Calculated properties

Compound & Space group & Case & observed & Method & Remark & Result \\
\hline
L12 Ni$_3$Pt & - & - & - & PBEsol+SOC & - & near-Fermi-level density of states (DOS, window half-width ≈ 0.2 eV) 1.673 states/eV per atom; largest local spin magnetic moment μ$_{spin}$ 0.635 Bohr magnetons; largest absolute orbital contribution to an atom's magnetic moment 0.096 Bohr magnetons \\
MnB$_2$GeO$_6$ & R$\bar{3}$, no. 148 & - & - & PBEsol+U & - & largest local spin magnetic moment μ$_{spin}$ 4.660 Bohr magnetons \\
InZr$_2$ & C2/m, no. 12 & - & - & r2SCAN & - & volume per atom 22.7 A^3/atom \\
Zr2PtSi2 & P4/mbm & - & - & PBEsol & without LO-TO splitting & highest phonon wavenumber at q = 0 (without LO–TO splitting) 448 cm^-1 \\
VNbTi$_2$O$_8$ & Imm2, no. 44 & (100) facet, 9.8-Å-thick slab & - & PBEsol & - & net spin moment 0.16 Bohr magnetons per atom \\
Ba2Ru7O18 & P-1 & Ge substituting for O (site 3 of 9), 1 in 18 & - & HSE06 & doubtful: the average over energy may be far from the value at the Fermi level itself, and can even change the other way & near-Fermi-level density of states (DOS, window half-width ≈ 0.4 eV) 0.272 states/eV per atom \\
Sn$_4$GeTe$_5$ & R$\bar{3}$m, no. 166 & - & Sn0.8Ge0.2Te (alloy, Fm-3m): bulk modulus = 36.89 GPa (diamond-anvil synchrotron X-ray diffraction at room temperature) & PBEsol & - & bulk elastic modulus 49 GPa \\
AlV$_2$Ti$_2$N$_3$ & P6$_3$/mmc, no. 194 & sulfur-for-nitrogen substitution (next to 6 Ti), doped with 5.56% sulfur & - & HSE06 & doubtful: the cell isn't fully relaxed & near-Fermi-level density of states (DOS, window half-width ≈ 0.4 eV) 0.379 states/eV per atom \\
Ga$_2$Pd$_2$SrBa & P$\bar{3}$m1, no. 164 & neutral gallium vacancy defect, periodic cell with 24 atoms & - & vdW-DF-C09 & - & near-Fermi-level density of states (DOS, window half-width ≈ 0.4 eV) 0.647 states/eV per atom \\
ZnY$_2$Sb$_4$ & P$\bar{4}$m2, no. 115 & - & - & PBEsol & - & near-Fermi-level density of states (DOS, window half-width ≈ 0.4 eV) 0.302 states/eV per atom \\
Sc$_6$As$_2$Te$_3$Se & C2/m, no. 12 & neutral scandium vacancy defect (next to 2 As, 1 Se and 3 Te), periodic cell with 36 atoms & - & r2SCAN & - & near-Fermi-level density of states (DOS, window half-width ≈ 0.4 eV) 0.450 states/eV per atom \\
In$_2$Hf & P4/mmm, no. 123 & neutral interstitial hafnium, periodic cell with 24 atoms & - & PBEsol & - & near-Fermi-level density of states (DOS, window half-width ≈ 0.4 eV) 0.612 states/eV per atom \\
Nb$_2$CSe$_2$ & P$\bar{3}$m1, no. 164 & two-dimensional (2D) nanosheet, thickness of 2 layers & - & r2SCAN+D3(BJ) & - & cleavage energy 0.53 J m⁻² \\
VHfSi$_2$O$_7$ & C2, no. 5 & - & - & B1WC & - & calculated maximum gap around the Fermi energy 2.938 eV; calculated E$_{gap}$ (HOMO-LUMO) 2.938 eV; largest local spin magnetic moment μ$_{spin}$ 2.645 Bohr magnetons \\
Fe$_2$La$_3$N$_3$P$_2$ & I4/mmm, no. 139 & (100) facet, 3.8-Å-thick slab & - & r2SCAN & - & vacuum work function 2.49 eV \\
W$_2$TaTi$_2$N$_5$ & P3m1, no. 156 & neutral tantalum vacancy defect, 40-atom supercell, referenced to the pure elements & - & HSE06 & doubtful: it includes the strain energy of another functional's geometry & defect formation energy 2.67 eV \\
Ti3Sn & Pm-3m & Pt substituting for Sn, 25% Pt & - & WC & - & near-Fermi-level density of states (DOS, window half-width ≈ 0.4 eV) 1.329 states/eV per atom \\
Mo$_4$S$_2$Se$_3$Te$_3$ & P1, no. 1 & bromine-for-tellurium substitution (site 3 of 3), site fraction 1/6 & - & r2SCAN+D3(BJ)+SOC & doubtful: it includes the strain energy of another functional's geometry & energy of substitution 0.38 eV \\
Y6Rh5Ga & Immm & (001) surface, 7.2 Å film & - & PBEsol & - & vacuum work function 3.60 eV \\
CdAlSbSe & R3m & (11-20) surface, 10.8 Å film & - & HSE06 & - & ionization potential 5.60 eV \\
tetragonal scheelite VBiO$_4$ & - & cadmium-for-vanadium substitution, site fraction 1/4 & - & r2SCAN+rVV10 & - & energy of substitution 9.01 eV \\
IrNbBa$_2$O$_6$ & Fm$\bar{3}$m, no. 225 & potassium-for-barium substitution, site fraction 1/8 & - & SOGGA11-X & - & calculated E$_{gap}$ (HOMO-LUMO) 0.000 eV; largest local spin magnetic moment μ$_{spin}$ 0.159 Bohr magnetons \\
FeRbCs$_2$F$_6$ & Fm$\bar{3}$m, no. 225 & (110) facet, 6.5-Å-thick slab & - & r2SCAN+rVV10 & - & net spin moment 0.50 Bohr magnetons per atom \\
Ni$_3$CoFe$_2$ & Cmmm, no. 65 & (010) facet, 20.9-Å-thick slab & - & MACE-MPA-0 (machine-learned potential) & - & surface formation energy 2.60 J m⁻² \\